Simulation summary

* AgCrF5 [Immm], spins ferromagnetic: LDA (remark: doubtful: the average over energy may be far from the value at the Fermi level itself, and can even change the other way) N(E) within ~0.4 eV of EF 0.560 states/eV per atom
* tetragonal Mn2RuGa [P4/mmm, #123], under 8 GPa pressure: SCAN N(E) within ~0.4 eV of EF 0.478 states/eV per atom, highest spin moment of any atom 3.499 Bohr magnetons
* rhombohedral Ti7In4 [R-3m, #166], +1% axial strain in the [0001] direction: LDA N(E) within ~0.4 eV of EF 1.362 states/eV per atom
* monoclinic TaMo3S7Se [Cm, #8]: GFN1-xTB (tight binding) N(E) within ~0.4 eV of EF 0.431 states/eV per atom
* triclinic AgSb2F12 [P-1, #2], +1.6% isotropic strain within the (001) plane: rVV10 (remark: doubtful: the average over energy may be far from the value at the Fermi level itself, and can even change the other way) N(E) within ~0.4 eV of EF 0.263 states/eV per atom
* orthorhombic Co5AgAl6 [Cmmm, #65]: LDA N(E) within ~0.4 eV of EF 0.582 states/eV per atom, spin polarization P close to the Fermi level 7.38 %, highest spin moment of any atom 0.364 Bohr magnetons
* tetragonal HfCo8 [I4/mmm, #139], FM ordering: r²SCAN N(E) within ~0.4 eV of EF 0.792 states/eV per atom, spin polarization P close to the Fermi level -70.37 %, highest spin moment of any atom 1.808 Bohr magnetons
* monoclinic Y5Rh2O12 [C2/m, #12]: r²SCAN+rVV10 N(E) within ~0.4 eV of EF 0.212 states/eV per atom, spin polarization P close to the Fermi level -86.82 %, highest spin moment of any atom 0.769 Bohr magnetons
* FePt2B [Pnma]: SOGGA N(E) within ~0.4 eV of EF 0.683 states/eV per atom, spin polarization P close to the Fermi level -46.66 %, highest spin moment of any atom 2.612 Bohr magnetons
* orthorhombic MgMn2O4 [Cmcm, #63]: GGA-PBEsol N(E) within ~0.4 eV of EF 0.304 states/eV per atom, spin polarization P close to the Fermi level 27.45 %, highest spin moment of any atom 3.354 Bohr magnetons
* monoclinic La3Rh2ZnGa2 [Cm, #8]: GGA-PBEsol N(E) within ~0.4 eV of EF 0.772 states/eV per atom, ΔE vs. Amm2 order 0.240 meV/atom
* monoclinic V2SnPt2S10 [Cm, #8], constrained to the V2SnPt2Se10 lattice: rVV10 N(E) within ~0.4 eV of EF 0.470 states/eV per atom, spin polarization P close to the Fermi level 58.98 %, highest spin moment of any atom 1.243 Bohr magnetons
* monoclinic Pb5Se7 [C2/m, #12]: HLE17 N(E) within ~0.4 eV of EF 0.514 states/eV per atom
* monoclinic CoPdB2 [P21/c, #14]: GGA-PBEsol N(E) within ~0.4 eV of EF 0.468 states/eV per atom
* CoNiSi4 [Pmmn], +1.5% biaxial strain in the (100) plane: GGA-PBEsol N(E) within ~0.4 eV of EF 0.206 states/eV per atom, strain energy per atom 5.259 meV/atom, average in-plane stress (tensile positive) 4.513 GPa
* Mn2Fe3Ge [P63/mmc]: HSE12s N(E) within ~0.4 eV of EF 0.425 states/eV per atom, spin polarization P close to the Fermi level -59.50 %, highest spin moment of any atom 4.443 Bohr magnetons
* trigonal TaMo2O8 [P-3m1, #164]: HSE N(E) within ~0.4 eV of EF 0.220 states/eV per atom
* hexagonal TiMo2TaS8 [P-6m2, #187], +1.6% axial strain in the [1-100] direction: rev-vdW-DF2 N(E) within ~0.4 eV of EF 0.317 states/eV per atom, strain energy per atom 2.284 meV/atom, tension-positive uniaxial stress 2.717 GPa
* TiVWCo9 [R3m], -3.6% biaxial strain in the (11-20) plane: r²SCAN N(E) within ~0.4 eV of EF 0.888 states/eV per atom, average in-plane stress (tensile positive) -20.58 GPa
* monoclinic MnPd4Pt [C2/m, #12], +3% biaxial strain in (001), no Poisson relaxation: r²SCAN N(E) within ~0.4 eV of EF 1.024 states/eV per atom, highest spin moment of any atom 4.207 Bohr magnetons
* orthorhombic HfZr2TiN4 [Pmm2, #25]: HSE N(E) within ~0.4 eV of EF 0.296 states/eV per atom
* orthorhombic LuFeSi [Pnma, #62]: mBEEF N(E) within ~0.4 eV of EF 0.948 states/eV per atom
* tetragonal VCo4Ga3 [I4/mmm, #139]: r²SCAN+rVV10 N(E) within ~0.4 eV of EF 0.427 states/eV per atom, spin polarization P close to the Fermi level 25.71 %, highest spin moment of any atom 0.811 Bohr magnetons
* monoclinic Ge6Si5C5 [Cm, #8], under 2 GPa pressure: OFR2 N(E) within ~0.4 eV of EF 0.223 states/eV per atom
* tetragonal ZrTi3V8N4 [I4mm, #107]: r²SCAN N(E) within ~0.4 eV of EF 0.784 states/eV per atom
* trigonal In2AlN2P [P3m1, #156]: r²SCAN N(E) within ~0.4 eV of EF 0.049 states/eV per atom
* tetragonal MnN [I4/mmm, #139]: r²SCAN N(E) within ~0.4 eV of EF 0.301 states/eV per atom, highest spin moment of any atom 3.447 Bohr magnetons, orbital part of the moment on the most strongly magnetic element -0.005 Bohr magnetons [experiment: MnN (theta-MnN, tetragonally distorted NaCl type, I4/mmm): ordered moment = 3.3 μB (for Mn, 300 K, neutron powder diffraction)]
* PbHg3Te4 [Cm]: GGA-PBEsol (remark: doubtful: a label or description may not fit the structure that was computed) N(E) within ~0.4 eV of EF 0.240 states/eV per atom, ΔE vs. Amm2 order -0.047 meV/atom
* tetragonal CoIn3 [P42/mnm, #136], +1.6% biaxial strain in (100), no Poisson relaxation: r²SCAN N(E) within ~0.4 eV of EF 0.444 states/eV per atom, strain energy per atom 5.793 meV/atom, average in-plane stress (tensile positive) 2.759 GPa
* C14 TaCo2 [P63/mmc], +1% biaxial strain in the (0001) plane: GGA-PBEsol N(E) within ~0.4 eV of EF 1.448 states/eV per atom, strain energy per atom 3.952 meV/atom, average in-plane stress (tensile positive) 5.076 GPa
* triclinic Al4NP2Sb [P1, #1]: HSE N(E) within ~0.4 eV of EF 0.089 states/eV per atom
* tetragonal Sr3Li2Fe2O5Se2 [I4/mmm, #139]: r²SCAN+SOC N(E) within ~0.4 eV of EF 0.153 states/eV per atom, highest spin moment of any atom 3.906 Bohr magnetons, magnitude of the largest atomic orbital magnetic moment 0.032 Bohr magnetons